Calculated properties

We ran r2SCAN on CuInSn (No. 166) and found that its N(E) within ~0.2 eV of EF is 0.354 states/eV per atom, its polarization-averaged intraband plasma energy is 7.335 eV, its intraband plasma frequency ωp (E ∥ ab) is 7.253 eV, its ωp ∥ c is 7.498 eV, its directionally averaged resistivity–mean free path product is 11.07 10⁻¹⁶ Ω m² and its basal-plane ρλ is 11.19 10⁻¹⁶ Ω m².
When MnNi2Al3 (P4/mmm) is calculated with LDA, the N(E) within ~0.2 eV of EF is 0.468 states/eV per atom, the spin polarization near EF is -16.94 % and the maximum local spin moment is 1.910 Bohr magnetons.
We ran HSE06 on Ti7AlN2 (Fm-3m) and found that its N(E) within ~0.2 eV of EF is 0.861 states/eV per atom.
When BaAu2 (No. 191) is calculated with PBEsol, the N(E) within ~0.2 eV of EF is 0.353 states/eV per atom.
We ran TPSS on CoPdSn4 (No. 123) and found that its N(E) within ~0.2 eV of EF is 0.447 states/eV per atom.
When ScHfMo4 (F-43m) is calculated with SOGGA, the N(E) within ~0.2 eV of EF is 0.706 states/eV per atom.
When WRu2Zn (No. 225) (under 7.5 GPa) is calculated with LAK, the N(E) within ~0.2 eV of EF is 0.101 states/eV per atom.
When PtAu2Cu (No. 65) is calculated with HSE06, the N(E) within ~0.2 eV of EF is 0.258 states/eV per atom, the average vF is 9.140 10⁵ m/s, the Hill shear modulus is 43.96 GPa, the Hill Young's modulus EH is 121.4 GPa, the Poisson's ratio (Voigt–Reuss–Hill average) is 0.381 and the aggregate compressional wave velocity VP is 3.635 km s⁻¹.
We ran HSE06 on SrGe2Bi (No. 123) and found that its N(E) within ~0.2 eV of EF is 0.493 states/eV per atom.
We ran rMS-RPBEl on NbW (Cmme) and found that its N(E) within ~0.2 eV of EF is 0.641 states/eV per atom, its average vF is 6.100 10⁵ m/s and its ΔE relative to Cmmm is 10.64 meV per atom.
We ran r2SCAN on Pt6SiGe3 (No. 12) and found that its N(E) within ~0.2 eV of EF is 0.358 states/eV per atom.
When CuPt-ordered Ga2AsSb is calculated with r2SCAN, the N(E) within ~0.2 eV of EF is 0.014 states/eV per atom.
We ran HSEsol on Sn7Si (No. 160) and found that its N(E) within ~0.2 eV of EF is 0.033 states/eV per atom.
When SrPtGe3 (No. 107) (under 5 GPa) is calculated with r2SCAN, the N(E) within ~0.2 eV of EF is 0.305 states/eV per atom.
We ran PBEsol on Sr2Zn2GeSn (No. 187) and found that its N(E) within ~0.2 eV of EF is 0.291 states/eV per atom, its Hill shear modulus is 32.04 GPa, its Hill Young's modulus EH is 77.95 GPa, its single-crystal elastic constant C11 is 112.0 GPa, its single-crystal elastic constant C12 is 27.83 GPa and its single-crystal elastic constant C13 is 28.29 GPa.
When TaAuAl (No. 107) is calculated with r²SCAN-L, the N(E) within ~0.2 eV of EF is 0.556 states/eV per atom and the average vF is 3.913 10⁵ m/s.
When A15 Cr3Ge is calculated with PBEsol, the N(E) within ~0.2 eV of EF is 0.752 states/eV per atom.
We ran rev-vdW-DF2 on TiTaB2 (No. 38) and found that its N(E) within ~0.2 eV of EF is 0.385 states/eV per atom and its average vF is 4.602 10⁵ m/s.
When PtPd2 (No. 63) (-4.5% uniaxial deformation along [001], cell otherwise fixed) is calculated with r2SCAN, the N(E) within ~0.2 eV of EF is 1.672 states/eV per atom, the strain energy per atom is 25.87 meV per atom and the longitudinal stress in uniaxial tension (+) or compression (−) is -13.16 GPa.
We ran HSE06 on Al3PAs2 (No. 139) and found that its N(E) within ~0.2 eV of EF is 0.310 states/eV per atom.
When Ca6Al2C (C2/m) is calculated with WC, the N(E) within ~0.2 eV of EF is 1.170 states/eV per atom.
We ran PBEsol on NiPtAl2 (No. 119) and found that its N(E) within ~0.2 eV of EF is 0.238 states/eV per atom and its average vF is 7.763 10⁵ m/s.
We ran HSE06 on L12 Pt3Al (ε_biax = -1.6% in the (110) plane) and found that its N(E) within ~0.2 eV of EF is 0.525 states/eV per atom, its average vF is 4.702 10⁵ m/s, its strain energy per atom is 9.397 meV per atom and its average in-plane stress (tensile positive) is -6.541 GPa.
We ran PBEsol+SOC on IrRh3 (Cmmm) and found that its N(E) within ~0.2 eV of EF is 1.245 states/eV per atom and its average vF is 4.923 10⁵ m/s.
As measured, unstrained Ta (Im-3m) has a plasma energy of 6.2 eV and a plasma energy of 7.2 eV (295 K, Drude fit). We ran optB86b-vdW on Ta (No. 229) (ε_biax = -1.5% in the (111) plane) and found that its N(E) within ~0.2 eV of EF is 1.365 states/eV per atom, its average vF is 5.912 10⁵ m/s, its polarization-averaged intraband plasma energy is 9.073 eV, its intraband plasma frequency ωp (E ∥ ab) is 9.060 eV, its ωp ∥ c is 9.100 eV and its directionally averaged resistivity–mean free path product is 4.120 10⁻¹⁶ Ω m².
When Hf2AgCu (No. 99) is calculated with rVV10, the N(E) within ~0.2 eV of EF is 0.540 states/eV per atom and the average vF is 4.712 10⁵ m/s.
When HfAu6Ga (P4/mmm) is calculated with LAK, the N(E) within ~0.2 eV of EF is 0.338 states/eV per atom.
When Hf2Mo (No. 139) is calculated with HSE06, the N(E) within ~0.2 eV of EF is 0.990 states/eV per atom and the average vF is 4.180 10⁵ m/s.
When Ta5V (P4/mmm) (+3% uniaxial strain along [110]) is calculated with r²SCAN+D3(BJ)-ATM, the N(E) within ~0.2 eV of EF is 1.377 states/eV per atom, the strain energy per atom is 7.060 meV per atom and the longitudinal stress in uniaxial tension (+) or compression (−) is 4.490 GPa.
We ran optB88-vdW on Hf2Co (P-3m1) and found that its N(E) within ~0.2 eV of EF is 1.166 states/eV per atom.
When SrAgO2 (No. 123) is calculated with PBEsol, the N(E) within ~0.2 eV of EF is 0.155 states/eV per atom, the average vF is 8.230 10⁵ m/s, the Hill shear modulus is 52.80 GPa, the Hill Young's modulus EH is 135.9 GPa, the single-crystal elastic constant C11 is 282.2 GPa and the single-crystal elastic constant C12 is 116.4 GPa.
When LaNi4Si (No. 65) is calculated with SG4, the N(E) within ~0.2 eV of EF is 0.623 states/eV per atom.